Computed values

formula & space group & system & measured & functional & remark & result \\
\hline
Zr$_{2}$ZnIn & I4/mmm & - & - & DFT-PBEsol & without LO-TO splitting & highest zone-center phonon frequency 214 cm⁻¹ \\
Cd$_{2}$CuZnO$_{4}$ & P$\bar{4}$2m & - & - & DFT-PBEsol & - & Poisson's ratio (Hill average) 0.396; longitudinal speed of sound in a polycrystal 3.785 km/s; transverse speed of sound in a polycrystal 1.569 km/s; elastic Debye temperature 223.7 K \\
TiSi & P4/mmm & - & - & MS2 & doubtful & density of states within about 0.2 eV of the Fermi level 0.464 states/eV per atom \\
SrAgSi$_{3}$ & I4mm & - & - & DFT-PBEsol & - & bulk modulus 81 GPa \\
ordered Hf$_{1.5}$Zr$_{0.5}$Al & P$\bar{3}$m1 & keeping the Hf$_{3}$NbAl$_{2}$ lattice & - & DFT-PBEsol & - & resistivity at 300 K 44.4 μΩ cm \\
LaRuSn$_{3}$ & I4mm & - & - & DFT-r2SCAN & - & density 7.867 g/cm³; mean distance to the nearest neighbour 2.729 Å; lattice constant a 4.767 Å; lattice constant c 11.07 Å; mean distance from the Ru site to its 5 nearest neighbours 2.576 Å \\
Ba$_{2}$Lu$_{2}$O$_{5}$ & P4/mmm & - & - & DFT-r2SCAN & - & hole mass (harmonic mean over directions) 1.604 m_e \\
Ba2Pb2P2O & I4/mmm & - & - & SCAN & doubtful: it includes the strain energy of another functional's geometry & formation energy -0.98 eV per atom \\
CaPd$_{2}$Au$_{4}$ & I4/mmm & - & - & DFT-r2SCAN & - & formation energy -0.46 eV per atom \\
ordered Ca$_{0.75}$Sr$_{0.25}$O & Cmmm & - & - & DFT-HSE06 & doubtful: two programs disagree under PBEsol & formation energy -2.95 eV per atom \\
ordered Mg$_{0.5}$Zn$_{0.5}$O & Cmmm & pressurized to 3 GPa & - & DFT-PBEsol & without LO-TO splitting & highest zone-center phonon frequency 619 cm⁻¹ \\
ordered Pt$_{3}$Si$_{0.5}$Ge$_{1.5}$ & C2/m & under uniaxial strain of +1.6% in the [100] direction & - & DFT-HSE06 & - & calculated band gap 0.00 eV \\
CsRb$_{3}$TeHI & Imm2 & under +4.5% shear between [100] and [010] & - & DFT-r2SCAN & without LO-TO splitting & highest zone-center phonon frequency 711 cm⁻¹ \\
BaAu$_{2}$HfSe$_{3}$S & P1 & - & - & AM05 & - & mean electron effective mass 0.60 electron masses \\
AgNi$_{2}$Cu$_{3}$ & P6/mmm & - & - & DFT-PBEsol & - & density of states within about 0.2 eV of the Fermi level 0.656 states/eV per atom; shear modulus (Hill average) 66.89 GPa; Young's modulus (Hill average) 175.4 GPa; elastic constant C11 253.2 GPa; elastic constant C12 116.2 GPa; elastic constant C13 90.61 GPa \\
SrAuZn$_{2}$Sn & I4mm & - & - & DFT-HSE06 & - & lowest optical phonon at the zone centre (negative if imaginary) 45.48 cm⁻¹ \\
HfW2O8 & P-3m1 & - & - & optB88-vdW & - & lowest optical phonon at the zone centre (negative if imaginary) 99.74 cm⁻¹ \\
In$_{2}$PbI$_{6}$ & R3 & - & - & DFT-r2SCAN & - & volume 43.0 Å³ per atom \\
WSSe & R3m & +0.5% biaxial strain in the (0001) plane & - & GFN1-xTB (tight binding) & doubtful: it relaxed to a cell whose proportions differ from the given one's by over 8% & energy relative to the unstrained cell 0.616 meV/atom; mean in-plane stress, positive in tension 1.097 GPa \\
SrMgAg$_{5}$ & I$\bar{4}$m2 & ε = +1.5% along [001], all other strain components zero & - & DFT-HSE06 & - & density of states within about 0.2 eV of the Fermi level 0.372 states/eV per atom; energy relative to the unstrained cell 1.413 meV/atom; uniaxial stress, positive in tension 1.345 GPa \\
L10 ZnPt & P4/mmm & - & volume 14.40 Å³/atom (diffraction) & DFT-PBEsol & - & volume 14.0 Å³ per atom \\
Mg$_{6}$SnO$_{8}$ & Fm$\bar{3}$m & - & - & MACE-MPA-0 (machine-learned potential) & - & formation energy -2.57 eV per atom \\
CsNa2Bi & Pmmn & - & - & optB88-vdW & without LO-TO splitting & highest zone-center phonon frequency 179 cm⁻¹ \\
ScSb2Se2S2Br & C2/m & -2% uniaxial strain along [010] & - & rVV10 & - & energy relative to the unstrained cell 2.501 meV/atom; uniaxial stress, positive in tension -1.565 GPa \\